DFT results

According to WC, hexagonal ZnS has a mean atomic volume of 19.7 Å³ per atom. When ZnS (P63mc) is measured, the volume is 19.81 Å³/atom (diffraction).
At the PBEsol level, Cu2CaGe2 (I4/mmm, #139) shows a mean atomic volume of 17.0 Å³ per atom.
According to LDA, MoWSe4 (P-6m2, #187) (-2.4% biaxial strain in the (0001) plane) has a mean atomic volume of 18.7 Å³ per atom.
At the PBE level, magnesite (MgCO3) (R-3c, #167) shows a mean atomic volume of 9.6 Å³ per atom. In the lab, it shows a volume of 9.32 Å³/atom (diffraction).
According to MACE-MPA-0+D3(BJ) (machine-learned potential), K5RbI6 (C2/m, #12) has a mean atomic volume of 43.8 Å³ per atom.
At the PBEsol level, ZrHfCo4Si4 (Cmmm, #65) shows a mean atomic volume of 13.1 Å³ per atom.
According to PBE, In3GaAs2Sb2 (R3m) (-0.5% uniaxial strain along [11-20]) has a mean atomic volume of 31.4 Å³ per atom.
At the RPBE level, tetragonal GeO2 shows a mean atomic volume of 10.0 Å³ per atom. Measurements on it find a volume of 9.20 Å³/atom (diffraction).
At the MACE-MPA-0 (machine-learned potential) level, Pb2ScSbO6 (P4/mmm, #123) (-2% uniaxial strain along [110]) shows a mean atomic volume of 13.7 Å³ per atom.
According to r2SCAN, ZrTiSi4 (F222) has a mean atomic volume of 15.4 Å³ per atom.
According to r²SCAN+rVV10, ZrPb2GeO6 (Amm2, #38) has a mean atomic volume of 13.5 Å³ per atom.
According to PBEsol, Si7C3Ge4 (Imm2, #44) (at 10 GPa) has a mean atomic volume of 14.7 Å³ per atom.
At the r²SCAN+rVV10 level, AlSc2N3 (Immm, #71) (-3% biaxial strain in the (001) plane) shows a mean atomic volume of 10.0 Å³ per atom.
At the PBEsol level, AlLuO3 (I4/mcm, #140) shows a mean atomic volume of 9.7 Å³ per atom.
At the PET-OMat-S (machine-learned potential) level, Ba2AlVSe6 (P4/mmm) shows a mean atomic volume of 25.6 Å³ per atom.
According to MACE-MPA-0+D3(BJ) (machine-learned potential), BaSnTi2O6 (I4mm) (remark: doubtful: it relaxed to a cell whose proportions differ from the given one's by over 8%) has a mean atomic volume of 14.0 Å³ per atom.
At the PBE level, TiHfO4 (Pmn21, #31) shows a mean atomic volume of 11.7 Å³ per atom.
According to MACE-MPA-0 (machine-learned potential), YPt2Si2 (P4/nmm) has a mean atomic volume of 17.4 Å³ per atom.
According to LDA, Fe3Mn (P4/mmm, #123) has a mean atomic volume of 10.4 Å³ per atom.
At the MACE-MPA-0 (machine-learned potential) level, BaNbO2S (P4/mmm) shows a mean atomic volume of 17.4 Å³ per atom.
At the PBE level, In2Ga2AsP3 (R3m) shows a mean atomic volume of 24.3 Å³ per atom.
According to rev-vdW-DF2, PbSnSeTe (P4/nmm, #129) has a mean atomic volume of 30.8 Å³ per atom.
At the PW91 level, CaCl2-type CaBr2 (Pnnm, #58) shows a mean atomic volume of 33.5 Å³ per atom. Measurements on CaBr2 (Pnnm) find a volume of 32.74 Å³/atom (diffraction).
At the PET-OMat-S (machine-learned potential) level, IrPd (R-3m, #166) (+2.4% biaxial strain in the (0001) plane) shows a mean atomic volume of 15.3 Å³ per atom.
At the PET-MAD-S 1.6 (machine-learned potential) level, CdSe (Fm-3m, #225) shows a mean atomic volume of 22.9 Å³ per atom. Measurements on CdSe (P63mc) find a volume of 28.05 Å³/atom (diffraction).
At the PBEsol+D3(BJ) level, GaSb shows a mean atomic volume of 27.5 Å³ per atom.
At the PBEsol level, Li3Ge (Fm-3m, #225) (remark: doubtful) shows a mean atomic volume of 14.9 Å³ per atom.
According to r2SCAN, Ti2ZrHfGe4Si4 (C222, #21) (+1.5% uniaxial strain along [010]) has a mean atomic volume of 16.2 Å³ per atom.
At the MACE-MPA-0+D3(BJ) (machine-learned potential) level, TlInS3 (R3m) shows a mean atomic volume of 22.2 Å³ per atom.
At the rev-vdW-DF2 level, Pt3SSe5 (P3m1, #156) shows a mean atomic volume of 20.2 Å³ per atom.
At the PET-OMat-S (machine-learned potential) level, PtMo (Pm-3m, #221) shows a mean atomic volume of 16.0 Å³ per atom.
At the MS2 level, rock-salt GeS (Fm-3m, #225) shows a mean atomic volume of 19.4 Å³ per atom. Experimentally, GeS (Pnma) has a volume of 20.48 Å³/atom (diffraction).